Computed values

ScO(OH) (#36) by r2SCAN+rVV10 => static dielectric constant κ 11.2
Nb-doped MoS2 (10^19.5 cm⁻³) grown at 1100 °C with an anion share of 0.7 by our DFT code (r2SCAN) => log₁₀(p/cm⁻³) 19.04, acceptor level above the valence band maximum 0.0980 eV, supersaturation Δμ -0.844 eV
LaIrSi2 (Cmcm) by r²SCAN => calculated density 8.26 g/cm3, energy relative to the most stable decomposition products -5 meV atom⁻¹, cohesive energy (E_coh) 6.11 eV/atom, density of states at the Fermi level 0.46 per eV per atom
Rh4P3Te5 (#6) by r²SCAN => magnetic moment per atom 0.00 μB per atom
GaAs with 20% GaP, doped with 10^19.5 cm⁻³ Be, grown at 1000 °C with anion share 0.4 by VASP (PBEsol with hybrid band edges) => log₁₀(p/cm⁻³) 19.34, supersaturation Δμ -0.301 eV
K2ThP2 (#164) by HSE => calculated band gap E_g 1.74 eV
Li2MgGeO4 (Pc) by r²SCAN => calculated density 3.35 g/cm3, energy relative to the most stable decomposition products -15 meV atom⁻¹, cohesive energy (E_coh) 4.87 eV/atom
HfTe3O8 (#206) by r²SCAN => self-trapping energy of the hole polaron 0.79 eV, depth of the hole polaron level 2.11 eV
chalcopyrite CdSiAs2 by r²SCAN => enthalpy of formation -0.20 eV/atom; vs measured: formation enthalpy = -74.5 kJ/mol
B2 LaZn, (211) face by GGA-PBE => work function 3.02 eV
HfCoSn (#189) by r²SCAN => calculated density 11.44 g/cm3, energy relative to the most stable decomposition products 13 meV atom⁻¹, cohesive energy (E_coh) 5.16 eV/atom, density of states at the Fermi level 0.21 per eV per atom
10^20.11 cm⁻³ Ga-doped germanium grown at a temperature of 500 °C by VASP (PBEsol with hybrid band edges) => log₁₀(p/cm⁻³) 20.11
PdSbTe (#198), (201) face by r²SCAN => γ_surf 0.58 J m⁻²
CuRhSnS4 (#74), (101) face, alternate slab termination by r²SCAN (remark: may be polar) => γ_surf 0.58 J m⁻²
β-CsPbBr3 by r2SCAN+rVV10 => enthalpy of formation -1.47 eV/atom
InP–AlP alloy (15% AlP) doped with Mg to 10^18.3 cm⁻³, grown at 720 °C, anion share 0.75 and a hydrogen partial pressure of 10^−1 bar, with a post-growth anneal at 550 °C by HSE (33% exact exchange) defect energies in mass action (remark: in holes, at the solubility limit) => log10 of the doping limit in cm⁻³ 17.38
GdPdSb2 (P4/nmm) by r²SCAN => calculated density 8.82 g/cm3, energy relative to the most stable decomposition products 50 meV atom⁻¹, cohesive energy (E_coh) 4.17 eV/atom, density of states at the Fermi level 0.54 per eV per atom
half-Heusler HfIrSb (#216) by r2SCAN+D4 => magnetic moment per atom 0.00 μB per atom
Rb2RaH4 (#122) by r²SCAN => magnetic moment per atom 0.00 μB per atom
SrCu2GeSe4 (#40) by HSE => calculated band gap E_g 1.71 eV
ThBi2 (#129), (111) face by r2SCAN+rVV10 => γ_surf 0.85 J m⁻²
Al3GaAs4 (1 µm, 1e15 cm⁻³ doping) by VASP (mBJ) => V_BD 46.2 V, electron ionization threshold energy 3.36 eV, field at which the hole impact ionization coefficient reaches 10⁴ cm⁻¹ 0.517 MV/cm
α-UO3 (#164) by r2SCAN, for its lowest face => E_surf 0.42 J m⁻², ionisation potential (IP) of the facet 7.83 eV
CaScGe2 (#59) by r²SCAN => calculated band gap E_g 0.00 eV
LaGeSbO6 (P312) by HSE => calculated band gap E_g 5.57 eV
PtPb2 (#140), compare: mixture by BEEF-vdW against the same mixture (remark: relaxed again to a volume 9% larger than its try's) => ΔE vs. competing-phase mixture (BEEF-vdW) 15 meV atom⁻¹
ZnAsO2Cl (P4mm) by HSE => calculated band gap E_g 2.77 eV
Ir2BeSi (#225) by r²SCAN => enthalpy of formation -0.69 eV/atom
Os2TiSi (#225) by TASK => calculated TASK band gap indirectness (E_dir − E_g) 0.44 eV
BaSc2Te4 (Pnma) by r2SCAN+rVV10 => enthalpy of formation -1.67 eV/atom
AlH3 (#227) by r²SCAN => volume 11.4 Å3/atom; vs measured: AlH3 (Pnnm): volume = 9.52 Å³/atom (293 K, diffraction)
Sr2Rh3Ge (R-3m) by r²SCAN => magnetic moment per atom 0.00 μB per atom